Q: What does DFT (r2SCAN) give for Sc2MnTiO6 in R3?
A: The maximum local spin moment is 4.216 μ_B.

Task: estimate the rVV10 result for a nanosheet of ordered Sn$_{0.8}$Ge$_{0.2}$SSe in No. 8 (2 layers) (remark: doubtful).
Answer: IP 6.49 eV

Q: What does DFT (r2SCAN) give for an Y$_{Ta}$ center in Ba$_3$SrTa$_2$O$_9$ in No. 164 (1 in 4)?
A: The M$_{tot}$ per cell is 2 μ_B and the maximum local spin moment is 0.642 μ_B.

Q: What does HISS give for the BaCaCdAs$_2$(110) surface in No. 36 (8.6 Å film) (remark: doubtful: it includes the strain energy of another functional's geometry)?
A: The γ$_{surf}$ is 0.86 J/m2.

Task: estimate the DFT (r2SCAN) result for a Te$_{S}$ (q = 0) center in SnGe$_2$STe$_2$ in No. 156 (24-atom cell, from the pure elements).
Answer: E$_f$ 0.41 eV

Q: What does DFT (r2SCAN) give for a Vac$_{Pd}$ (q = 0) center (site 1 of 3) in Ba$_2$Pd$_4$AuSb$_3$ in No. 115 (30-atom cell)?
A: The near-Fermi-level density of states (DOS, window half-width ≈ 0.4 eV) is 0.500 states/eV per atom.

Task: estimate the EAM (force field) result for the Co$_2$Pd$_6$Ni(100) surface in No. 69 (5.7 Å film).
Answer: γ$_{surf}$ 1.70 J/m2

Task: estimate the revTPSS result for CsTlO$_2$ in No. 166 (remark: doubtful).
Answer: directionally averaged hole effective mass (harmonic mean) 1.090 m0

Q: What does HSEsol give for the (111) surface plane of ceria (ceric oxide) in No. 225 (15.6 Å film)?
A: The calculated direct band gap is 3.626 eV.
Measurements on bulk CeO2 (cubic fluorite, Fm-3m) find a smallest direct gap of 3.27 eV (powder, UV-vis absorption).

Task: estimate the MACE-MPA-0 (machine-learned potential) result for the USbSe(100) surface in No. 129 (10.2 Å film).
Answer: γ$_{surf}$ 0.72 J/m2

Task: estimate the DFT (PBEsol) result for YSc$_2$N$_3$ in No. 63 (remark: without LO-TO splitting).
Answer: highest-frequency Γ mode without LO–TO splitting 610 cm-1

Q: What does r²SCAN+SOC give for the (11$\bar{2}$0) surface plane of Hf$_2$S (dihafnium sulfide) in No. 194 (10.0 Å film)?
A: The workfunction is 3.40 eV.

Task: estimate the MACE-MPA-0 (machine-learned potential) result for Sr$_3$PtIn$_3$Sn$_2$ in No. 189.
Answer: volume per atom 28.5 Å³/atom

Task: estimate the DFT (r2SCAN) result for the (110) surface of TiMo2Al in F-43m (8.8 Å film).
Answer: γ$_{surf}$ 2.22 J/m2

Task: estimate the r²SCAN+rVV10 result for the VNiGa(110) surface in No. 107 (7.5 Å film).
Answer: workfunction 4.57 eV

Q: What does hybrid DFT (HSE06) give for the (001) surface of RuPt2 in I4/mmm (11.7 Å film)?
A: The calculated E$_{gap}$ is 0.00 eV.